DFT results

Boltzmann equation in PET-OMAD, on a structure that the potential relaxed and DFT didn't gives Bi8Te3 [R-3m] (temperature: 300) a MLIP-predicted mean relative line width of the phonon modes at 300 K from the Peierls-Boltzmann equation of 2.32 %, a coherence fraction κC/κL at 300 K (MLIP, BTE) of 11.84 %, a Γ_4ph/Γ_total of heat-carrying modes (300 K, BTE, ML potential) of 17.6 % and a phonon mean free path at 50% cumulative lattice thermal conductivity at 300 K (BTE, machine-learning potential) of 15.0 nm.

r2SCAN meta-GGA gives orthorhombic lanthanum orthoferrite [Pnma] a compression modulus of 175 GPa. In the lab, it shows a bulk modulus of 172 GPa (high-pressure diffraction).

r2SCAN+rVV10 predicts that the (110) surface of ZnSnBi2 [I-42d] has a surface energy per unit area of 0.52 J m⁻².

r2SCAN meta-GGA predicts that Nb2S [P4/nmm] has a theoretical bandgap of 0.00 eV.